Computed values

7M weberite Ca₂Ta₂O₇ was studied in r²SCAN+rVV10, where its unit cell dimension a equals 12.683 Å, its b-axis lattice constant equals 7.356 Å, its lattice parameter c equals 42.363 Å and its angle β between lattice vectors a and c equals 95.69 °. Ag7AsS6 (space group P213) was studied in AM05, where its unit cell dimension a equals 10.389 Å. As measured, it has a = 10.475 Å (diffraction). Within PBE, TmAu₂ (space group I4/mmm) is found to have a unit cell dimension a of 3.702 Å and a lattice parameter c of 8.994 Å. In the lab, TmAu2 (I4/mmm) shows a = 3.648, c = 8.9 Å (MoSi2 type). CaSi2B2O8 (space group Pnma) was studied in r2SCAN, where its unit cell dimension a equals 8.038 Å, its b-axis lattice constant equals 7.734 Å and its lattice parameter c equals 8.773 Å. In the lab, it shows a = 8.037, b = 7.722, c = 8.757 Å (298 K, diffraction, on the paper's own axes). Within optB88-vdW, gamma'-MoC is found to have a unit cell dimension a of 3.023 Å and a lattice parameter c of 10.694 Å. In the lab, MoC (P63/mmc) shows a = 2.932, c = 10.97 Å (γ′, hexagonal, x-ray diffraction). Nd₂Te₃ (space group Pnma) was studied in vdW-DF3-opt2, where its unit cell dimension a equals 12.285 Å, its b-axis lattice constant equals 4.395 Å and its lattice parameter c equals 11.869 Å. In the lab, it shows a = 12.186, b = 4.387, c = 11.869 Å (153 K, diffraction, on the paper's own axes). beta-GaN was studied in LAK, where its unit cell dimension a equals 4.548 Å. Experimentally, it has a = 4.52 Å (cubic, 300 K). Within revPBE, Y3Sc2Al3O12 (space group Ia-3d) is found to have a unit cell dimension a of 12.500 Å. Measurements on it find a = 12.324 Å.